Calculated properties

Task: estimate the DFT-PBEsol result for NiRu$_4$Si$_5$ [No. 12].
Answer: ΔH$_f$ -0.59 eV atom⁻¹

Task: estimate the DFT-r2SCAN result for Pt$_3$Ta [No. 139].
Answer: V/N 15.6 Å^3/atom
In the lab, Pt3Ta (Pmmn) shows a volume of 15.39 Å³/atom (diffraction).

Task: estimate the DFT-r2SCAN result for ZnAuAg3 [P1].
Answer: DOS within ~0.4 eV of E$_F$ 0.252 states/eV per atom and energy relative to the Cm ordering with 100% unlike pairs 13.41 meV per atom

Q: What does DFT-PBEsol give for PtCd$_2$Sr [No. 63]?
A: The bulk modulus B is 58 GPa.

Task: estimate the r2SCAN+rVV10 result for TeOBr$_4$ [No. 87].
Answer: ΔH$_f$ -0.49 eV atom⁻¹

Task: estimate the DFT-r2SCAN result for Ta$_2$CuSb$_3$ [No. 115].
Answer: DOS within ~0.2 eV of E$_F$ 0.536 states/eV per atom

Q: What does DFT-HSE06 give for ErP [No. 194]?
A: The DOS within ~0.2 eV of E$_F$ is 0.063 states/eV per atom, the spin polarization near the Fermi level is 32.80 % and the largest on-site spin moment is 3.018 μ_B.
Experiment gives ErP (Fm-3m) an ordered moment of 5.7 μB (powder, for Er, neutron diffraction).

Task: estimate the MACE-MPA-0 (machine-learned potential) result for LuAsO$_3$ [No. 160].
Answer: bulk modulus B 79 GPa

Q: What does DFT-r2SCAN give for NiAs-type SnPt?
A: The DOS within ~0.2 eV of E$_F$ is 0.348 states/eV per atom, the ⟨v$_F$⟩ is 10.30 10⁵ m/s, the VRH shear modulus G is 48.47 GPa, the polycrystalline Young's modulus (Hill) is 130.9 GPa, the c$_{11}$ is 187.7 GPa and the c$_{12}$ is 134.2 GPa.

Q: What does PET-OMat-S (machine-learned potential) give for Sn$_2$ZnNiU$_2$ [No. 187]?
A: The ΔH$_f$ is -0.11 eV atom⁻¹.

Q: What does DFT-PBEsol give for NbNi8 [I4/mmm] (+0.75% biaxial strain in the (100) plane)?
A: The total magnetic moment per atom is 0.08 Bohr magnetons per atom.

Q: What does GAM give for LuGaO$_3$ [No. 10] (remark: doubtful)?
A: The orientationally averaged effective hole mass (harmonic average) is 2.736 m0.

Task: estimate the DFT-HSE06 result for Al$_7$Ag$_2$Y$_3$ [No. 166].
Answer: calculated energy gap 0.00 eV

Q: What does DFT-PBEsol give for FeNi5 [P4/mmm]?
A: The isotropic aggregate V$_S$ is 3.395 km/s and the Debye temperature Θ$_D$ from the average sound velocity is 515.0 K.

Task: estimate the HSE12s result for HfFe2Pd9 [P4/mmm] (-1% biaxial strain in the (110) plane).
Answer: DOS within ~0.4 eV of E$_F$ 0.298 states/eV per atom, spin polarization near the Fermi level -18.57 % and largest on-site spin moment 4.064 μ_B

Q: What does DFT-HSE06 give for NiRu$_3$ [No. 44]?
A: The bulk modulus B is 324 GPa.

Task: estimate the PBEsol+DMFT result for Au$_4$CoRu$_4$ [No. 139] (under biaxial strain of -3.6% in the (100) plane).
Answer: maximum long-time d-shell magnetic moment in the paramagnetic phase 1.449 μ_B, largest instantaneous d-electron local moment 1.815 μ_B and quasiparticle mass renormalization 1.986

Q: What does PET-MAD-S 1.6 (machine-learned potential) give for NaCaAs [F-43m]?
A: The ΔH$_f$ is -1.06 eV atom⁻¹.

Q: What does RPA@r2SCAN give for AlV$_2$ [No. 63] (remark: doubtful: it includes the strain energy of another functional's geometry)?
A: The energy difference ΔE with respect to the I4/mmm phase is 23.22 meV per atom.

Q: What does DFT-HSE06 give for MgCs$_2$Ge [No. 63]?
A: The V/N is 43.3 Å^3/atom.

Q: What does DFT-PBEsol give for Ni$_2$Pt$_5$Si$_2$Ge$_2$ [No. 156]?
A: The calculated energy gap is 0.00 eV.

Task: estimate the WC result for NiLaSb [No. 194] (under biaxial strain of +2.4% in the (10-10) plane).
Answer: calculated energy gap 0.00 eV

Q: What does r2SCAN+D3(BJ) give for CO$_2$ [No. 60] (remark: doubtful: two programs disagree under rVV10)?
A: The V/N is 14.3 Å^3/atom.
Measurements on CO2 (Pa-3) find a volume of 14.82 Å³/atom (150 K, diffraction).

Task: estimate the DFT-PBEsol result for Nb$_2$Mg$_2$SrO$_8$ [No. 160].
Answer: V/N 13.7 Å^3/atom